| Formula | Space group | Case | lab value | Functional | Remark | Result |
|---|---|---|---|---|---|---|
| yttrium oxytelluride | #139 | Cl substitutional on O | - | hybrid DFT (HSE06) | - | transition level ε(1+/0) measured from the VBM 1.60 eV; transition level ε(1+/0) measured down from the CBM 0.05 eV |
| CoHfP(001) surface | #62 | Co termination above P | - | DFT (r2SCAN) | - | outward relaxation of surface Co atoms relative to the slab center -0.29 Å |
| anatase titanium dioxide | #141 | Y–vacancy complex (Y_Ti–V_O) | - | hybrid DFT (HSE06) | Y_Ti–v_O(+1) is lower with its parts further apart | binding energy of the complex (energy cost of separating the pair) for (Y_Ti-V_O)^1+ formed from Y_Ti^1- + V_O^2+ 0.12 eV |
| InGa3As4 | P-43m | interstitial Ga | - | r2SCAN+rVV10 with HSE06 band edges | further charges may be stable | transition level ε(2+/1+) measured from the VBM 0.06 eV; transition level ε(2+/1+) measured down from the CBM 0.94 eV; transition level ε(1+/0) measured from the VBM 0.99 eV; transition level ε(1+/0) measured down from the CBM 0.01 eV |
| MoO6ScZr(110) surface | #102 | O termination above 2 O, from the bulk band edges | - | r2SCAN+U | - | ionization potential 6.36 eV |
| O12Sc6V(21-34) surface | #148 | ScO3 termination above Sc4VO6 | - | DFT (r2SCAN) | - | outward relaxation of surface Sc atoms relative to the slab center -0.22 Å |
| CNTi2(100) surface | #123 | half a layer of TiC termination above TiN | - | DFT (r2SCAN) | - | isotropic part of the surface stress tensor (positive for tension) 0.9 N/m |
| Cd3MgTe4 | #215 | Te vacancy, in the growth that favours it most | - | r2SCAN+rVV10 with HSE06 band edges | further charges may be stable | ΔHf (EF = E_VBM + Eg/2) 2.08 eV |
| monoclinic Cr3Se4(001) surface | - | Cr termination above Se and, on the other side, Se termination above Cr | - | DFT (r2SCAN) | - | average surface formation energy 0.87 J/m²; isotropic part of the mean tensile surface stress 0.9 N/m |
| Hg2Te3Zn(010) surface | #9 | HgTe termination above HgTe and, on the other side, HgZnTe termination above Te | - | r2SCAN+rVV10 | - | average surface formation energy 0.30 J/m²; isotropic part of the mean tensile surface stress 0.3 N/m |
| AsPtSr | #194 | - | band gap 0 eV (a metal, no gap) | DFT (r2SCAN) | - | calculated fundamental gap including spin–orbit effects 0.00 eV |
| AuBiTe2 | #62 | - | - | r2SCAN+rVV10 | - | V/N 32.5 A^3/atom |
| Ga2Ru(010) surface | #70 | Ga termination above Ru, from the bulk band edges | - | hybrid DFT (HSE06) | - | ionization potential 4.53 eV |
| CuPt-ordered InGaP2 | R3m | Ga on In's site, in the growth that favours it most | - | r2SCAN with HSE06 band edges | Its formation energy is below zero at every Fermi level, so either the crystal takes up this defect in bulk, or a competing phase that would limit it isn't listed | ΔHf (EF = E_VBM + Eg/2) -0.11 eV |
| Ga5Mn2(100) surface | #127 | half a layer of Ga termination above Ga and Mn | - | DFT (r2SCAN) | - | specific surface energy 1.03 J/m² |
| Ga4Sb3As | P-43m | As on Ga's site | - | r2SCAN+rVV10 with HSE06 band edges | further charges may be stable | ZPL energy for hole capture by the 0 charge state 0.29 eV; structural relaxation energy after a defect of charge 0 captures a hole 0.06 eV; emission maximum assuming radiative hole capture by a center of charge 0 0.22 eV; emission FWHM at room temperature for hole capture in charge state 0 0.14 eV |
| perovskite-type BLaRh3(111) surface | - | half a layer of B termination above LaRh3 | - | DFT (r2SCAN) | - | outward relaxation of surface B atoms relative to the slab center -0.26 Å |
| AgInTe3Zn | #8 | Zn-on-In antisite defect | - | hybrid DFT (HSE06) | - | transition level ε(0/1−) measured from the VBM 0.03 eV; transition level ε(0/1−) measured down from the CBM 0.99 eV |
| BaGa4(112) surface | #139 | Ga termination above BaGa2 | - | DFT (r2SCAN) | - | outward relaxation of surface Ga atoms relative to the slab center -0.20 Å |
| LaO9Ta3 | #62 | Mg substitutional on La, in the growth that favours it most | - | r2SCAN with HSE06 band edges | further charges may be stable | ΔHf (EF = E_VBM + Eg/2) 1.56 eV |
| InAlO3 | P63/mmc | O vacancy, site 4f at 1/3 2/3 0.09, in the growth that favours it most | - | r2SCAN with HSE06 band edges | further charges may be stable | ΔHf (EF = E_VBM + Eg/2) 0.73 eV |
| HfTe3 | Cmcm | - | - | r2SCAN+rVV10 | - | exfoliation energy 21.5 meV/Å^2; per-atom exfoliation energy 62 meV/atom; exfoliation energy relative to a lower-energy bulk stacking 23.8 meV/Å^2; monolayer DOS at EF 0.33 per eV per atom; work function of the layer 5.11 eV |
| Zn2MoO4(SeO3) | P21 | (101) surface, ending in O over O, Se (out of MoOSe), MoO (out of MoOSe), 2 O, ZnO2 and Zn, from the bulk band edges | - | hybrid DFT (HSE06) | - | EA 4.16 eV |
| 4H-SiC | P63mc | interstitial N next to interstitial N | - | hybrid DFT (HSE06) | the host may rearrange around N_i–N_i(+2) | metastable transition level ε(2+/1+) measured from the VBM 2.06 eV; metastable transition level ε(2+/1+) measured down from the CBM 1.08 eV |
| MoNb2Rh(100) surface | #123 | half a layer of MoRh termination above 2 Nb | - | DFT (r2SCAN) | - | outward relaxation of surface Mo atoms relative to the slab center -0.24 Å; outward relaxation of surface Rh atoms relative to the slab center -0.33 Å |
| zinc tin antimonide | #122 | neutral Sb vacancy, Sb-rich | - | r2SCAN+rVV10 | - | ΔEf without atomic relaxation 2.70 eV |
| KBH4 | P42/nmc | Sr on K's site, in equilibrium with the phases into which the crystal would decompose | - | r2SCAN with HSE06 band edges | - | ΔEf(q = +1) with the Fermi energy at the VBM -3.49 eV; ΔEf(q = 0) with the Fermi energy at the VBM 3.31 eV |
| α-quartz germanium dioxide | - | K hopping between interstitial positions, q=+1 | - | DFT (r2SCAN) | - | migration barrier height along [0 0 1] 0.24 eV; upper limit on E_mig for 3D diffusion 1.47 eV |
| AgGaSe2 | Pmn21 | (110) surface, ending in Ag over Se | - | r2SCAN+rVV10 | - | specific surface energy 0.42 J/m² |
| B2MgO5Sr(001) surface | #14 | O termination above Sr | - | DFT (r2SCAN) | - | calculated surface gap 4.56 eV |
| AsInLi4O6 | #5 | Cr substitutional on Li, site 2a at 0 0.67 0, in the growth that favours it most | - | r2SCAN with HSE06 band edges | - | ΔEf(q = -1) with the Fermi energy at the VBM 7.07 eV; ΔEf(q = -2) with the Fermi energy at the VBM 11.73 eV; ΔEf(q = -3) with the Fermi energy at the VBM 15.60 eV |
| RbLiPbSe2 | C2/m | - | - | hybrid DFT (HSE06) | - | calculated bandgap in the monolayer limit 2.54 eV |